| Formula | Space group | System | experiment | Method | Result |
|---|---|---|---|---|---|
| Cu2CdIn2Se5 | Cm | +1.6% biaxial strain in the (001) plane | - | PBE0 | calculated Eg (direct) 1.196 eV |
| CuCdAlS3 | Cm | - | - | evGW0@r2SCAN | calculated Eg (direct) 1.591 eV |
| AgGaP2Se6 | P-31c | +0.5% biaxial strain in the (0001) plane | unstrained AgGaP2Se6 (α, orthorhombic, Pbca): band gap 2.6 eV | HSE06+D3 | calculated Eg (direct) 1.540 eV |
| K4NaLiB2P4 | Cm | at 3 GPa | - | HSE06 | calculated Eg (direct) 2.708 eV; median photon energy hν for optical transitions 5.253 eV |
| NaNCO | Cm | - | - | DD-r2SCANH | calculated Eg (direct) 8.854 eV |
| elemental phosphorus | R-3m | -1.2% uniaxial strain along [0001] | unstrained P (orthorhombic layered black phosphorus, Cmce): band gap 0.3 eV (electrical measurements) | HSE06+D3 | calculated Eg (direct) 4.040 eV; strain energy 0.169 meV per atom; tension-positive uniaxial stress -0.141 GPa |
| ZrSHCl | R3m | - | - | PBE0 | calculated Eg (direct) 3.791 eV |
| Mg3SnSe2Te2 | R3m | +2.4% biaxial strain in the (11-20) plane, other dimensions held | - | r2SCAN | calculated Eg (direct) 1.614 eV |
| Ba2ZnO3 | Immm | - | - | evGW0@r2SCAN | calculated Eg (direct) 2.142 eV |
| Li2InBiCl6 | R-3 | - | - | HSE06 | calculated Eg (direct) 3.795 eV |
| In5As3S3 | Pmm2 | - | - | HSE06 | calculated Eg (direct) 0.862 eV; median photon energy hν for optical transitions 4.739 eV |
| Sb3TeS2 | P-3m1 | - | - | HSE06+D3(BJ) | calculated Eg (direct) 0.572 eV |